Relaxed structures from a DFT study of Gd on Be's site in BeO (P63mc)

They can include metastable forms and reference structures, such as a clean host or a free molecule. Learned potentials proposed many of the starting structures, and made any amorphous part.

A periodic cell (Be111GdO112, charge -1), relaxed in r2SCAN with forces of up to 0.15 eV/Å left:
224
Lattice="-1.3454 11.6517 -4.3705 -9.4179 6.991 4.3705 9.4179 -2.3303 8.741" pbc="T T T"
O -1.335 8.549 -2.725
O -2.692 10.853 -2.698
O 0.011 10.877 -2.733
O -4.047 13.183 -2.689
Be -1.337 10.096 -2.186
Be -2.72 12.407 -2.092
O 0.065 3.64 -0.576
O -1.389 5.556 -0.531
O -2.689 7.801 -0.536
O 0.011 7.801 -0.534
O -4.039 10.094 -0.525
O -1.34 10.106 -0.531
O 1.349 10.1 -0.54
O -5.38 12.413 -0.522
O -2.716 12.403 -0.466
O -6.697 14.721 -0.53
Gd -0.044 1.583 -0.26
Be -1.36 4.044 0.03
Be -2.713 6.259 0.002
Be 0.016 6.257 -0.007
Be -4.025 8.548 -0.001
Be -1.337 8.557 0
Be 1.362 8.558 0
Be -5.38 10.867 0.01
Be -2.692 10.859 0.026
Be 0.008 10.868 0.016
Be -6.72 13.184 0.008
Be -4.043 13.197 0.03
Be -1.342 13.199 0.01
Be -8.034 15.48 0.006
Be -5.361 15.517 0.001
Be -9.305 17.769 -0.023
O -6.61 8.543 1.599
O -3.991 8.545 1.648
O -8.045 10.883 1.633
O 2.657 10.872 1.639
O -5.369 15.533 1.647
O -4.029 3.874 1.665
O -1.331 3.903 1.683
O 1.365 3.894 1.675
O -5.352 6.197 1.652
O -2.681 6.221 1.663
O 0.015 6.218 1.654
O 2.71 6.219 1.662
O -1.326 8.544 1.653
O 1.353 8.542 1.652
O 4.035 8.536 1.656
O -5.365 10.876 1.659
O -2.684 10.866 1.669
O -0.008 10.864 1.66
O -9.407 13.221 1.655
O -6.709 13.209 1.65
O -4.034 13.206 1.671
O -1.347 13.199 1.661
O -8.057 15.529 1.656
O -0.029 1.568 1.942
Be 1.354 0.771 2.244
Be -2.683 3.101 2.189
Be 2.7 3.095 2.188
Be -4.013 5.422 2.188
Be 1.362 5.448 2.201
Be 4.045 5.423 2.186
Be -1.333 5.454 2.203
Be -5.31 7.756 2.177
Be -2.661 7.769 2.192
Be 0.015 7.769 2.188
Be 2.699 7.767 2.192
Be -6.728 10.091 2.163
Be -4.026 10.093 2.191
Be -1.34 10.092 2.196
Be 1.339 10.099 2.188
Be 3.992 10.102 2.175
Be -8.059 12.431 2.186
Be -5.376 12.427 2.194
Be -2.685 12.426 2.192
Be 0.002 12.424 2.188
Be -9.406 14.764 2.186
Be -6.709 14.759 2.189
Be -4.029 14.761 2.2
Be -8.057 17.086 2.185
Be 0.004 3.14 2.28
O -7.666 7.531 3.671
O 4.038 0.767 3.823
O -2.671 3.093 3.848
O 2.691 3.084 3.838
O 5.39 3.108 3.824
O -6.646 5.332 3.832
O -3.995 5.416 3.841
O -1.329 5.438 3.85
O 1.352 5.433 3.846
O 4.021 5.39 3.832
O 5.309 7.632 3.836
O -5.25 7.75 3.832
O 2.671 7.75 3.84
O -2.646 7.765 3.842
O 0.01 7.761 3.84
O 6.304 9.781 3.791
O -6.731 10.08 3.834
O -4.023 10.095 3.839
O -1.346 10.092 3.843
O 1.312 10.09 3.84
O 3.915 10.081 3.838
O -5.364 12.428 3.843
O -2.681 12.425 3.839
O 0.001 12.421 3.839
O -7.99 12.562 3.842
O -6.695 14.796 3.838
O -4.029 14.759 3.84
O 1.367 0.758 3.879
O 0.009 3.134 3.904
Be -6.588 8.491 4.35
Be 4.04 -0.772 4.368
Be 2.707 1.538 4.393
Be 5.388 1.551 4.422
Be -1.341 3.89 4.401
Be 1.363 3.882 4.394
Be 4.039 3.853 4.375
Be 5.357 6.143 4.372
Be -5.332 6.185 4.361
Be -2.666 6.212 4.38
Be 0.012 6.211 4.383
Be 2.696 6.2 4.371
Be 6.621 8.39 4.386
Be -3.973 8.542 4.379
Be -1.322 8.54 4.381
Be 1.342 8.539 4.376
Be 4.011 8.514 4.36
Be 5.239 10.808 4.399
Be -5.368 10.868 4.368
Be -2.684 10.875 4.373
Be -0.009 10.872 4.374
Be 2.641 10.872 4.374
Be -7.991 11.047 4.391
Be -4.021 13.204 4.374
Be -1.336 13.201 4.372
Be 1.36 13.187 4.362
Be -6.677 13.265 4.38
Be -5.361 15.556 4.377
O 6.627 -0.807 5.949
O 2.67 1.545 6.029
O 5.289 1.606 5.994
O -1.343 3.887 6.041
O 1.357 3.877 6.029
O 4.027 3.894 6.016
O 6.715 3.913 6.009
O -5.37 6.209 6.009
O -2.677 6.213 6.025
O 0.013 6.208 6.027
O 2.703 6.212 6.015
O 5.382 6.204 6.023
O -6.725 8.531 6.006
O -4.021 8.543 6.021
O -1.331 8.539 6.026
O 1.348 8.537 6.026
O 4.04 8.533 6.019
O -5.377 10.861 6.014
O -2.685 10.868 6.016
O 0.004 10.865 6.021
O 2.688 10.856 6.031
O -4.031 13.183 6.015
O -1.336 13.186 6.022
O 1.37 13.162 6.015
O -2.682 15.505 6.002
Be 4.067 0.792 6.543
Be 5.383 3.071 6.541
Be 8.05 3.151 6.546
Be -1.34 14.757 6.529
Be 0.007 3.102 6.557
Be 2.709 3.092 6.55
Be -4.026 5.434 6.551
Be -1.331 5.439 6.577
Be 1.366 5.426 6.55
Be 4.045 5.422 6.551
Be 6.726 5.441 6.552
Be -5.366 7.76 6.56
Be -2.683 7.768 6.566
Be 0.009 7.756 6.574
Be 2.695 7.76 6.553
Be 5.375 7.75 6.566
Be -4.027 10.09 6.561
Be -1.339 10.096 6.552
Be 1.344 10.087 6.564
Be 4.025 10.078 6.572
Be -2.683 12.42 6.553
Be 0.011 12.414 6.553
Be 2.708 12.403 6.558
Be -4.028 14.746 6.552
Be 7.241 0.483 6.77
O 4.037 0.766 8.212
O 0.011 3.096 8.197
O 2.719 3.083 8.193
O 5.391 3.108 8.213
O -4.036 5.439 8.183
O -1.325 5.44 8.218
O 1.396 5.409 8.176
O 4.066 5.424 8.194
O -2.689 7.772 8.191
O 0.009 7.75 8.218
O 2.703 7.761 8.196
O -1.338 10.109 8.184
O 1.347 10.09 8.209
O -2.681 12.419 8.202
O 0.014 12.417 8.207
O -1.331 14.769 8.201
O 6.745 0.768 8.307
Be 5.387 1.548 8.728
Be 1.374 3.845 8.709
Be 4.054 3.869 8.731
Be -2.704 6.23 8.724
Be 2.734 6.207 8.711
Be -1.36 8.557 8.724
Be -2.688 10.867 8.738
Be 0.003 10.865 8.744
Be -1.332 13.194 8.734
Be -1.332 3.885 8.755
Be 0.063 6.177 8.758
Be 1.349 8.532 8.756
O 1.407 3.778 10.338
O -1.368 8.656 10.32
O 0.231 6.073 10.356
Be 1.547 5.317 10.802
Be 2.737 3.045 10.915
Be -1.448 5.548 10.921
Be -0.15 7.816 10.929

A periodic cell (Be111GdO112, charge -3), relaxed in r2SCAN:
224
Lattice="-1.3454 11.6517 -4.3705 -9.4179 6.991 4.3705 9.4179 -2.3303 8.741" pbc="T T T"
O -1.351 8.558 -2.728
O -2.698 10.864 -2.721
O 0.003 10.863 -2.719
O -4.043 13.188 -2.71
Be -1.351 10.107 -2.197
Be -2.691 12.432 -2.148
O -1.433 5.612 -0.527
O -2.71 7.825 -0.539
O -0.001 7.818 -0.531
O -4.04 10.101 -0.548
O -1.348 10.114 -0.537
O 1.344 10.105 -0.538
O -5.384 12.427 -0.545
O -2.714 12.413 -0.492
O -6.695 14.721 -0.542
Gd -0.002 1.637 -0.395
O 0.001 3.778 -0.433
Be -2.742 6.289 0.001
Be 0 6.256 -0.013
Be -4.05 8.57 -0.003
Be -1.353 8.569 -0.004
Be 1.354 8.563 -0.003
Be -2.705 10.871 0.016
Be 0 10.873 0.009
Be -6.714 13.187 0.001
Be -4.046 13.195 0.019
Be -8.034 15.468 0.003
Be -5.367 15.523 -0.007
Be -9.318 17.735 -0.018
Be -1.403 4.084 0.072
Be -5.386 10.876 0.055
O -4.03 3.873 1.646
O -5.357 6.193 1.648
O -6.66 8.505 1.566
O -4.015 8.554 1.641
O -5.262 10.95 1.615
O 2.664 10.873 1.636
O -8.049 11.044 1.604
O -6.692 13.257 1.64
O -5.371 15.553 1.638
O -1.367 3.928 1.718
O 1.368 3.922 1.719
O -2.698 6.239 1.664
O 0.001 6.229 1.658
O 2.699 6.225 1.667
O 1.341 8.548 1.651
O 4.015 8.532 1.653
O -1.339 8.55 1.65
O -2.66 10.871 1.659
O -0.004 10.866 1.657
O -4.02 13.232 1.657
O -1.348 13.202 1.651
O -9.418 13.266 1.656
O -8.06 15.536 1.658
O -0.003 1.595 1.916
Be 1.339 0.781 2.22
Be -2.691 3.101 2.184
Be 2.691 3.091 2.187
Be -4.027 5.428 2.175
Be 4.022 5.397 2.182
Be -1.352 5.469 2.211
Be 1.35 5.462 2.213
Be -5.364 7.777 2.167
Be -2.692 7.788 2.186
Be 0 7.776 2.184
Be 2.687 7.773 2.189
Be -4.067 10.123 2.168
Be -1.346 10.1 2.19
Be 1.341 10.105 2.185
Be 4.02 10.111 2.17
Be -5.375 12.401 2.171
Be -2.694 12.427 2.178
Be -0.005 12.428 2.183
Be -8.033 12.502 2.188
Be -9.418 14.786 2.186
Be -6.703 14.777 2.187
Be -4.036 14.76 2.188
Be -8.068 17.092 2.183
Be -0.001 3.143 2.256
Be -7.41 9.766 2.374
O -7.646 7.445 3.721
O 6.3 9.777 3.719
O 4.034 0.768 3.824
O -2.683 3.097 3.841
O 2.683 3.084 3.844
O 5.381 3.11 3.819
O -6.634 5.298 3.84
O -4.003 5.421 3.829
O 4.004 5.387 3.834
O 5.289 7.626 3.838
O -5.259 7.757 3.83
O -2.655 7.776 3.837
O 0.001 7.769 3.838
O 2.66 7.757 3.837
O -4.035 10.098 3.835
O -1.351 10.092 3.841
O 1.312 10.091 3.837
O 3.919 10.084 3.829
O -5.38 12.427 3.837
O -2.692 12.419 3.832
O -0.003 12.418 3.834
O -7.985 12.601 3.845
O -4.056 14.743 3.821
O -6.701 14.812 3.837
O 1.361 0.758 3.875
O -0.002 3.142 3.897
O 1.341 5.447 3.855
O -1.341 5.454 3.854
O -6.775 10.077 3.905
Be -5.351 6.19 4.349
Be -5.406 10.854 4.33
Be 4.037 -0.769 4.367
Be 2.697 1.537 4.389
Be -0.003 1.553 4.362
Be 5.386 1.553 4.423
Be -1.35 3.891 4.386
Be 1.351 3.884 4.388
Be 4.028 3.852 4.376
Be 5.345 6.144 4.371
Be -2.685 6.224 4.371
Be 0.001 6.221 4.388
Be 2.689 6.208 4.374
Be 6.626 8.416 4.353
Be -6.623 8.47 4.366
Be -1.331 8.544 4.383
Be 1.334 8.542 4.381
Be 4.009 8.521 4.356
Be -3.992 8.552 4.369
Be 5.279 10.804 4.367
Be -2.702 10.871 4.365
Be -0.013 10.872 4.37
Be 2.65 10.873 4.365
Be -8.014 11.072 4.443
Be -4.042 13.19 4.364
Be -1.346 13.197 4.37
Be 1.36 13.19 4.361
Be -6.675 13.275 4.375
Be -2.697 15.51 4.387
Be -5.366 15.559 4.373
O 2.662 1.545 6.026
O 5.26 1.626 5.981
O -1.35 3.885 6.018
O 1.349 3.877 6.018
O 4.013 3.902 6.014
O 6.693 3.936 6.004
O -5.38 6.213 6.007
O -2.696 6.226 6.007
O 0.001 6.211 6.022
O 2.697 6.221 6.009
O 5.368 6.212 6.017
O -6.722 8.522 6.03
O -4.027 8.542 6.021
O -1.334 8.536 6.03
O 1.339 8.537 6.029
O 4.031 8.539 6.01
O -5.391 10.849 6.014
O -2.693 10.852 6.012
O 0 10.855 6.012
O 2.69 10.851 6.017
O -4.068 13.131 6.011
O -1.345 13.142 6.013
O 1.379 13.132 6.008
O -2.772 15.334 5.984
Be 4.065 0.796 6.537
Be 5.373 3.079 6.536
Be -4.035 5.445 6.544
Be -1.357 5.431 6.549
Be 1.36 5.427 6.548
Be -2.698 12.405 6.545
Be 0.009 12.407 6.546
Be 2.712 12.396 6.546
Be -1.345 14.736 6.507
Be 0 3.104 6.553
Be 2.696 3.096 6.554
Be 8.033 3.182 6.557
Be 4.033 5.429 6.554
Be 6.708 5.458 6.55
Be 0.004 7.747 6.6
Be -5.374 7.762 6.561
Be -2.687 7.773 6.57
Be 2.69 7.767 6.566
Be 5.371 7.766 6.558
Be -4.042 10.089 6.553
Be -1.344 10.091 6.556
Be 1.343 10.091 6.56
Be 4.034 10.081 6.562
Be -4.074 14.684 6.555
Be 7.411 0.446 6.744
O -1.395 5.408 8.145
O 1.397 5.403 8.144
O 4.041 0.766 8.201
O 0 3.088 8.188
O 2.711 3.081 8.188
O 5.38 3.111 8.206
O -4.052 5.445 8.178
O 4.056 5.429 8.187
O 0.002 7.727 8.243
O -2.69 7.778 8.195
O 2.693 7.773 8.194
O -1.341 10.108 8.186
O 1.342 10.108 8.19
O -2.696 12.413 8.197
O 0.006 12.415 8.202
O -1.346 14.743 8.193
O 6.776 0.76 8.276
Be 5.405 1.537 8.698
Be 4.036 3.873 8.734
Be -2.705 6.226 8.715
Be 2.709 6.217 8.716
Be -2.695 10.865 8.736
Be -0.002 10.869 8.748
Be -1.347 13.194 8.724
Be 1.356 3.854 8.755
Be 0.002 6.084 8.751
Be -1.345 8.55 8.767
Be 1.348 8.548 8.767
O 0 5.545 10.179
O -2.758 6.178 10.306
O -1.367 8.714 10.345
O 1.428 3.68 10.353
Be -1.423 5.409 10.846
Be 1.424 5.408 10.847
Be 2.732 3.032 10.923
Be 0.001 7.997 11.066

A periodic cell (Be111GdO112, charge -2, atomic moments summing to 0.7 μB), relaxed in r2SCAN with forces of up to 0.15 eV/Å left:
224
Lattice="-1.3454 11.6517 -4.3705 -9.4179 6.991 4.3705 9.4179 -2.3303 8.741" pbc="T T T"
O -1.34 8.559 -2.727
O -2.691 10.86 -2.712
O 0.015 10.873 -2.734
O -4.041 13.185 -2.702
Be -1.338 10.11 -2.198
Be -2.681 12.432 -2.153
O 0.024 3.781 -0.461
O -1.422 5.609 -0.527
O -2.704 7.825 -0.537
O 0.011 7.817 -0.533
O -4.045 10.104 -0.53
O -1.341 10.114 -0.536
O 1.353 10.107 -0.541
O -5.379 12.408 -0.526
O -2.707 12.412 -0.494
O -6.69 14.715 -0.536
Gd 0.015 1.644 -0.395
Be -2.733 6.286 0.002
Be 0.009 6.261 -0.011
Be -4.04 8.561 -0.004
Be -1.342 8.566 -0.005
Be 1.365 8.566 -0.003
Be -5.393 10.863 0.018
Be -2.694 10.873 0.008
Be 0.009 10.875 0.007
Be -6.713 13.183 0.003
Be -4.036 13.192 0.012
Be -8.029 15.472 0.006
Be -5.357 15.516 -0.003
Be -9.306 17.759 -0.028
Be -1.387 4.082 0.068
O -5.351 6.189 1.648
O -6.651 8.526 1.583
O -4.008 8.548 1.645
O -1.333 8.549 1.65
O 1.354 8.549 1.65
O 2.675 10.87 1.636
O -8.05 10.953 1.636
O -6.697 13.229 1.647
O -1.35 13.194 1.649
O -5.362 15.537 1.643
O -4.02 3.87 1.65
O -1.352 3.923 1.709
O 1.386 3.918 1.7
O -2.687 6.234 1.665
O 0.014 6.228 1.655
O 2.714 6.228 1.667
O 4.036 8.535 1.653
O -5.388 10.864 1.664
O -2.69 10.863 1.658
O -0.005 10.866 1.655
O -4.035 13.195 1.657
O -9.407 13.254 1.661
O -8.05 15.534 1.659
O 0.002 1.595 1.91
Be 1.349 0.786 2.215
Be -2.679 3.097 2.184
Be 0.012 3.141 2.249
Be 2.704 3.093 2.189
Be -4.012 5.421 2.178
Be 4.042 5.414 2.186
Be -1.337 5.464 2.21
Be 1.363 5.46 2.21
Be -5.337 7.753 2.17
Be -2.674 7.777 2.19
Be 0.014 7.776 2.183
Be 2.702 7.777 2.191
Be -6.812 10.058 2.196
Be -4.045 10.095 2.187
Be -1.343 10.095 2.189
Be 1.348 10.104 2.183
Be 4.034 10.111 2.173
Be -5.381 12.415 2.19
Be -2.688 12.421 2.182
Be 0.002 12.425 2.181
Be -8.047 12.482 2.193
Be -9.407 14.785 2.186
Be -6.7 14.772 2.19
Be -4.028 14.75 2.19
Be -8.057 17.094 2.18
O -7.634 7.481 3.664
O 6.313 9.79 3.74
O 4.042 0.769 3.819
O -2.673 3.092 3.844
O 2.697 3.084 3.84
O 5.391 3.11 3.822
O -6.63 5.308 3.835
O -3.993 5.414 3.831
O 4.02 5.394 3.832
O 5.309 7.637 3.837
O -5.248 7.751 3.826
O -2.646 7.77 3.839
O 0.01 7.767 3.836
O 2.673 7.756 3.838
O -4.027 10.095 3.837
O -1.344 10.091 3.839
O 1.32 10.089 3.836
O 3.928 10.085 3.832
O -5.365 12.422 3.839
O -2.681 12.417 3.832
O 0.008 12.413 3.836
O -7.969 12.601 3.843
O -4.037 14.742 3.825
O -6.689 14.809 3.838
O 1.369 0.759 3.867
O 0.009 3.139 3.891
O 1.353 5.444 3.851
O -1.328 5.451 3.853
O -6.745 10.084 3.856
Be -6.603 8.478 4.348
Be 4.049 -0.768 4.366
Be 2.707 1.536 4.385
Be 0.007 1.552 4.358
Be 5.393 1.551 4.422
Be -1.338 3.889 4.386
Be 1.362 3.881 4.384
Be 4.04 3.857 4.376
Be -5.335 6.183 4.355
Be -2.67 6.215 4.376
Be 0.014 6.218 4.388
Be 2.7 6.206 4.373
Be 5.359 6.153 4.372
Be 6.64 8.425 4.365
Be -3.977 8.542 4.377
Be -1.321 8.54 4.383
Be 1.344 8.539 4.378
Be 4.021 8.522 4.356
Be 5.282 10.805 4.377
Be -5.378 10.861 4.369
Be -2.686 10.87 4.37
Be -0.003 10.866 4.371
Be 2.656 10.868 4.368
Be -7.998 11.077 4.431
Be -4.024 13.193 4.369
Be -1.334 13.191 4.367
Be 1.373 13.18 4.357
Be -6.663 13.279 4.383
Be -2.682 15.51 4.376
Be -5.353 15.559 4.375
O 2.669 1.541 6.022
O 5.274 1.619 5.983
O -1.344 3.877 6.022
O 1.357 3.872 6.016
O 4.024 3.901 6.015
O 6.7 3.942 6.007
O -5.366 6.21 6.006
O -2.682 6.217 6.015
O 0.012 6.205 6.027
O 2.701 6.218 6.012
O 5.375 6.216 6.022
O -6.713 8.531 6.007
O -4.016 8.54 6.02
O -1.326 8.535 6.029
O 1.345 8.531 6.03
O 4.037 8.537 6.017
O 2.694 10.847 6.027
O -5.375 10.856 6.016
O -2.684 10.857 6.012
O 0.008 10.854 6.017
O 1.387 13.129 6.009
O -4.042 13.155 6.011
O -1.333 13.153 6.014
O -2.719 15.393 5.981
Be 4.074 0.791 6.535
Be 0.008 3.097 6.548
Be 2.708 3.09 6.544
Be 5.381 3.075 6.534
Be -4.023 5.437 6.549
Be 1.368 5.419 6.545
Be 4.04 5.428 6.55
Be -2.684 12.409 6.55
Be 0.017 12.403 6.549
Be 2.722 12.391 6.549
Be -1.333 14.731 6.516
Be 8.031 3.193 6.558
Be -1.341 5.428 6.562
Be 6.716 5.462 6.55
Be 0.006 7.745 6.595
Be -5.365 7.761 6.557
Be -2.677 7.768 6.571
Be 2.693 7.762 6.556
Be 5.377 7.766 6.557
Be -4.025 10.086 6.561
Be -1.337 10.09 6.557
Be 1.347 10.082 6.563
Be 4.038 10.079 6.564
Be -4.041 14.715 6.554
Be 7.385 0.458 6.752
O 4.05 0.759 8.201
O 0.015 3.082 8.186
O 2.726 3.072 8.183
O 5.39 3.108 8.206
O -4.035 5.441 8.182
O -1.357 5.41 8.175
O 1.405 5.392 8.152
O 4.061 5.426 8.191
O 0.005 7.728 8.243
O -2.68 7.775 8.197
O 2.692 7.763 8.199
O -1.335 10.111 8.187
O 1.347 10.094 8.205
O -2.682 12.419 8.199
O 0.017 12.413 8.203
O -1.326 14.753 8.191
O 6.78 0.762 8.283
Be 5.41 1.535 8.702
Be 1.377 3.832 8.718
Be 4.051 3.865 8.728
Be -2.692 6.226 8.722
Be 2.714 6.201 8.705
Be -2.688 10.87 8.738
Be 0.002 10.868 8.749
Be -1.333 13.197 8.727
Be 0.034 6.104 8.768
Be 1.333 8.532 8.762
Be -1.348 8.556 8.758
O 1.445 3.691 10.335
O 0.114 5.697 10.254
O -2.738 6.181 10.313
O -1.367 8.723 10.344
Be 1.504 5.269 10.799
Be 2.752 3.013 10.919
Be -1.386 5.44 10.862
Be -0.06 8.042 11.069

A periodic cell (Be111GdO112, atomic moments summing to 0.8 μB), relaxed in r2SCAN:
224
Lattice="-1.3454 11.6517 -4.3705 -9.4179 6.991 4.3705 9.4179 -2.3303 8.741" pbc="T T T"
O -1.347 8.549 -2.72
O -2.703 10.872 -2.725
O 0.012 10.871 -2.726
O -4.032 13.197 -2.719
Be -1.346 10.102 -2.188
Be -2.729 12.384 -2.054
O 0 3.575 -0.72
O -1.395 5.546 -0.537
O -2.703 7.8 -0.535
O 0.001 7.8 -0.535
O -4.044 10.097 -0.533
O -1.347 10.112 -0.53
O 1.351 10.098 -0.533
O -5.386 12.422 -0.532
O -6.703 14.734 -0.536
O -2.742 12.398 -0.439
Gd 0.002 1.541 -0.079
Be -1.363 4.021 -0.015
Be -2.716 6.263 0.006
Be 0.001 6.26 -0.006
Be -4.041 8.554 -0.001
Be -1.347 8.561 0.001
Be 1.355 8.555 0.002
Be -5.38 10.875 0.002
Be -2.701 10.858 0.039
Be 0.008 10.858 0.038
Be -6.721 13.198 -0.001
Be -4.054 13.204 0.037
Be -8.043 15.488 0.004
Be -9.306 17.771 -0.021
O -4.029 3.878 1.648
O -1.346 3.895 1.647
O 1.349 3.893 1.648
O 0.002 6.22 1.649
O -6.685 8.556 1.613
O -4.018 8.55 1.647
O -8.03 10.912 1.598
O 2.67 10.88 1.646
O -6.713 13.219 1.647
O -5.375 15.541 1.649
O -5.372 6.21 1.654
O -2.692 6.225 1.658
O 2.697 6.22 1.66
O -1.339 8.546 1.653
O 1.347 8.546 1.655
O 4.032 8.547 1.656
O -5.372 10.879 1.655
O -2.689 10.865 1.677
O -0.007 10.864 1.675
O -9.419 13.213 1.651
O -4.043 13.213 1.676
O -1.346 13.205 1.662
O -8.064 15.527 1.656
O 0 1.481 2.079
Be -2.682 3.105 2.186
Be 0.001 3.099 2.23
Be 2.684 3.102 2.187
Be -4.023 5.433 2.187
Be -1.342 5.446 2.192
Be 1.346 5.444 2.193
Be 4.029 5.424 2.187
Be -5.343 7.767 2.182
Be -2.678 7.774 2.191
Be 0.003 7.77 2.188
Be 2.685 7.768 2.191
Be -6.72 10.101 2.166
Be -4.033 10.098 2.196
Be -1.347 10.093 2.204
Be 1.334 10.097 2.196
Be 4 10.101 2.181
Be -5.38 12.432 2.194
Be -2.689 12.43 2.191
Be -0.003 12.429 2.191
Be -8.055 12.462 2.18
Be -9.416 14.768 2.187
Be -6.714 14.766 2.189
Be -4.038 14.764 2.196
Be -8.059 17.079 2.188
Be 1.384 0.732 2.317
O -7.636 7.558 3.714
O 6.293 9.89 3.714
O 4.047 0.779 3.839
O -2.678 3.098 3.842
O 2.682 3.094 3.843
O 5.379 3.105 3.837
O -6.655 5.342 3.832
O -4.003 5.421 3.836
O -1.338 5.44 3.841
O 1.343 5.437 3.843
O 4.016 5.405 3.838
O 5.312 7.672 3.83
O -5.244 7.758 3.835
O -2.65 7.769 3.841
O 0.003 7.764 3.84
O 2.666 7.753 3.84
O -6.747 10.087 3.83
O -4.034 10.102 3.844
O -1.353 10.097 3.849
O 1.307 10.096 3.844
O 3.902 10.091 3.833
O -5.38 12.428 3.842
O -2.689 12.431 3.843
O -0.003 12.431 3.842
O -8.022 12.537 3.834
O -6.708 14.787 3.84
O -4.04 14.76 3.838
O 1.397 0.746 3.931
O 0.002 3.143 3.898
Be 6.617 8.45 4.349
Be 4.036 -0.773 4.37
Be 0 1.551 4.367
Be 2.71 1.55 4.408
Be 5.385 1.556 4.37
Be -4.02 3.873 4.37
Be -1.342 3.892 4.393
Be 1.346 3.889 4.394
Be 4.025 3.867 4.372
Be -5.336 6.193 4.363
Be -2.672 6.214 4.373
Be 0.003 6.213 4.377
Be 2.682 6.203 4.374
Be 5.353 6.166 4.373
Be -6.563 8.508 4.364
Be -3.971 8.549 4.378
Be -1.327 8.545 4.379
Be 1.333 8.542 4.375
Be 3.996 8.526 4.362
Be 5.22 10.841 4.364
Be -5.383 10.876 4.372
Be -2.693 10.881 4.375
Be -0.018 10.879 4.375
Be 2.628 10.878 4.378
Be -8.054 11.011 4.356
Be -4.034 13.202 4.37
Be -1.345 13.206 4.375
Be -6.698 13.25 4.38
Be -2.69 15.523 4.356
Be -5.374 15.551 4.373
O 6.688 -0.762 5.984
O 2.697 1.559 6.046
O 5.375 1.559 6.024
O -1.349 3.892 6.042
O 1.352 3.891 6.042
O 4.032 3.88 6.023
O 6.714 3.9 6.014
O -5.373 6.214 6.017
O -2.683 6.217 6.026
O 0.002 6.215 6.031
O 2.688 6.211 6.026
O 5.372 6.208 6.022
O -6.73 8.533 6.023
O -4.025 8.548 6.027
O -1.337 8.546 6.028
O 1.342 8.544 6.026
O 4.032 8.543 6.014
O -5.388 10.864 6.019
O -2.694 10.874 6.023
O -0.005 10.877 6.023
O 2.683 10.872 6.026
O -4.045 13.186 6.016
O -1.345 13.202 6.027
O 1.354 13.188 6.016
O -2.702 15.495 5.988
Be 6.722 0.782 6.536
Be 8.055 3.141 6.549
Be 2.69 7.766 6.549
Be -4.058 14.728 6.549
Be 4.034 0.779 6.564
Be 0.001 3.105 6.554
Be 2.694 3.108 6.566
Be 5.378 3.112 6.556
Be -4.029 5.438 6.553
Be -1.34 5.442 6.569
Be 1.343 5.44 6.57
Be 4.033 5.43 6.556
Be 6.72 5.447 6.556
Be -5.367 7.765 6.562
Be -2.685 7.77 6.554
Be 0.002 7.766 6.563
Be 5.368 7.758 6.557
Be -4.037 10.098 6.558
Be -1.347 10.103 6.553
Be 1.338 10.101 6.555
Be 4.026 10.092 6.561
Be -2.692 12.426 6.556
Be 0 12.427 6.556
Be 2.698 12.419 6.556
Be -1.345 14.764 6.553
O 4.035 0.779 8.212
O 6.748 0.768 8.2
O 0.001 3.103 8.2
O 2.696 3.107 8.209
O 5.379 3.112 8.209
O -4.035 5.444 8.199
O -1.338 5.445 8.227
O 1.341 5.443 8.228
O 4.039 5.433 8.201
O -2.693 7.774 8.192
O 0.002 7.769 8.218
O 2.699 7.77 8.189
O -1.348 10.108 8.196
O 1.343 10.106 8.197
O -2.694 12.424 8.207
O 0.002 12.424 8.209
O -1.345 14.77 8.212
Be 2.69 1.553 8.74
Be 5.383 1.558 8.74
Be 1.346 3.87 8.727
Be 4.035 3.883 8.742
Be -2.701 6.226 8.726
Be 2.705 6.221 8.725
Be -1.36 8.559 8.715
Be 1.363 8.557 8.714
Be -2.695 10.877 8.737
Be -0.003 10.875 8.738
Be -1.346 13.2 8.742
Be 0.001 6.223 8.775
O -1.386 8.584 10.339
O 1.359 3.843 10.359
O 0.001 6.242 10.48
Be 0.001 7.917 10.839
Be 2.715 3.076 10.921
Be -1.448 5.366 10.879
Be 1.45 5.365 10.879
